Computed values

formula & space group & case & method & remark & result & expt. \\
\hline
KO$_{3}$Br & R3m & - & LAK & doubtful: it includes the strain energy of another functional's geometry & enthalpy of formation -0.80 eV/atom & formation enthalpy -0.7466 eV/atom (298 K) \\
scandium yttrium nitride Sc$_{3}$YN & Pm$\bar{3}$m & - & revPBE & - & D(E) averaged from about 0.2 eV below to about 0.2 eV above E$_{F}$ 1.622 states/eV per atom & - \\
hexagonal close-packed Lu & - & - & DFT-PBEsol & - & intrinsic resistivity at 300 K 37.9 μΩ cm & resistivity 58.2 μΩ cm (hcp, 298 K) \\
scandium aluminum nitride ScAlN$_{2}$ & R$\bar{3}$m & at the lattice parameters of InAlN$_{2}$ & DFT (LDA) & - & calculated min. direct gap 2.495 eV & - \\
indium gallium aluminum antimonide InGaAlSb$_{3}$ & Imm2 & - & PET-OMAD-S (machine-learned potential) & - & enthalpy of formation -0.10 eV/atom & - \\
2H-ZnS & - & (0001) in-plane biaxial strain of +1.5% & Stillinger-Weber (force field) & without LO-TO splitting & top zone-centre optical mode 468 1/cm & unstrained ZnS (F-43m): highest zone-centre phonon 277.5 cm⁻¹ (16 K, Raman scattering) \\
zirconium tungsten titanium carbide ZrWTi$_{2}$C$_{4}$ & I$\bar{4}$m2 & - & DFT-r2SCAN & - & cell volume per atom 10.8 A^3/atom & - \\
TiSiC2 & P-4m2 & -2% biaxial strain in the (110) plane & DFT-PBEsol & - & G$_{H}$ 70.96 GPa; Young's modulus (Voigt–Reuss–Hill average) 190.8 GPa; energy relative to the unstrained structure 7.025 meV per atom; direction-averaged in-plane stress σ$_{ip}$ (positive for tension) -4.904 GPa; Poisson's ratio (Voigt–Reuss–Hill average) 0.345 & - \\